DFT results

Task: estimate the LDA (VWN) result for Co₃RuSi₈ (Cmmm) (at p = 12 GPa).
Answer: calculated band gap 0.0 eV

Q: What does HISS give for Co₄WNb₅ (P4/mmm)?
A: The calculated band gap is 0.0 eV.

Q: What does vdW-DF-C09 give for Mg3YLu2Rh2Au (Amm2)?
A: The calculated band gap is 0.0 eV.

Q: What does MS2 give for Bi₃Sn₄In₄Sb (P4̄3m)?
A: The calculated band gap is 0.0 eV.

Task: estimate the r2SCAN meta-GGA result for Y5N (R-3m) (-2.25% uniaxial strain along [1-100]).
Answer: calculated band gap 0.0 eV

Q: What does r2SCAN meta-GGA give for RbBaP (F-43m) (on the lattice of KBaP)?
A: The calculated band gap is 1.4 eV.

Q: What does PBEsol+SOC give for PtVTiS₆ (Cm) ((010) biaxial strain, ε = -3%)?
A: The calculated band gap is 0.0 eV.

Task: estimate the optPBE-vdW result for CuRh₅ (P3̄m1).
Answer: calculated band gap 0.0 eV

Task: estimate the HSE06+D3(BJ) result for C₆Cl₂N₂S₄ (P2₁/c) (at p = 4 GPa).
Answer: calculated band gap 1.0 eV

Task: estimate the r2SCAN+D3(BJ)-ATM result for AgLi₃I₄ (Amm2).
Answer: calculated band gap 3.3 eV

Q: What does DFT (PBEsol) give for ZnPd₆Ta (P4/mmm) (at p = 3 GPa)?
A: The calculated band gap is 0.0 eV.

Q: What does r2SCAN meta-GGA give for Ir₃Mo (Cmcm) (with the lattice vectors of MnIr₃)?
A: The calculated band gap is 0.0 eV.

Q: What does r2SCAN meta-GGA give for Pt₂Si₃ (P6₃/mmc) ((101̄0) biaxial strain, ε = +2%)?
A: The calculated band gap is 0.0 eV.

Task: estimate the HSE06 hybrid DFT result for ZnMgSr₄Sb₄ (Cm) (+1.5% biaxial strain parallel to (001), zero out-of-plane strain).
Answer: calculated band gap 1.2 eV

Task: estimate the r2SCAN+D4 result for CSe₂ (P4₂/mnm) (at p = 3 GPa).
Answer: calculated band gap 1.6 eV

Q: What does HSE06 hybrid DFT give for Hf2Pd3Au4 (C2/m) (+1.6% uniaxial strain along [010])?
A: The calculated band gap is 0.0 eV.

Task: estimate the B3PW91 result for NbLu₂NaO₆ (R3) (R3 site ordering, fraction of unlike pairs = 12%).
Answer: calculated band gap 2.9 eV

Q: What does HSE12 give for Rh2Pt4In7Sn (Pm) (+1.6% uniaxial strain along [100], other dimensions held)?
A: The calculated band gap is 0.0 eV.

Q: What does DFT-LDA give for Zr₂SC (P6₃/mmc) (with the lattice vectors of Nb₂SC)?
A: The calculated band gap is 0.0 eV.
Experiment gives unstrained Zr2SC (211 MAX phase, hexagonal, P63/mmc) a band gap of 0 eV (metallic, no gap).

Q: What does r2SCAN meta-GGA give for BaCu2O2 (I41/amd) (-1.5% biaxial strain in the (110) plane)?
A: The calculated band gap is 1.5 eV.

Q: What does HSE06 hybrid DFT give for HgCd₂PbSe₄ (Aem2)?
A: The calculated band gap is 1.5 eV.

Q: What does HSE06+D3(BJ) give for HoSCl (Pmmn) (at p = 8 GPa)?
A: The calculated band gap is 3.2 eV.

Task: estimate the HSE06+D3(BJ) result for C₂₀H₂₈F₂O₄ (P2₁/c).
Answer: calculated band gap 5.3 eV

Task: estimate the sX-LDA result for CdMg₄S₄Te (I4/m).
Answer: calculated band gap 1.6 eV

Task: estimate the MS2 result for Hg₂Be₃S₃Te₂ (I4̄m2).
Answer: calculated band gap 0.3 eV

Task: estimate the TM result for GaNiCo₈W₂ (P3m1).
Answer: calculated band gap 0.0 eV

Task: estimate the HSE06 hybrid DFT result for ordered Hf₀.₅Ti₂.₅Sn₂ (P4/m).
Answer: calculated band gap 0.0 eV

Task: estimate the HSEsol+SOC result for ordered Ta₀.₅Nb₀.₅Pd₃ (P6̄m2).
Answer: calculated band gap 0.0 eV

Task: estimate the HSE06 hybrid DFT result for MgBaF₄ (Cmcm).
Answer: calculated band gap 9.5 eV
As measured, MgBaF4 (Cmc21) has an optical gap of 9.5 eV (absorption onset from transmission and excitation spectra).

Task: estimate the BEEF-vdW result for InPt₂Y₂ (Immm) (with the lattice vectors of Y₂Ni₂In).
Answer: calculated band gap 0.0 eV

Q: What does DFT (PBEsol) give for TiMo3 (Immm)?
A: The calculated band gap is 0.0 eV.

Q: What does vdW-DF-cx give for YSc2P3 (I4/mmm)?
A: The calculated band gap is 0.0 eV.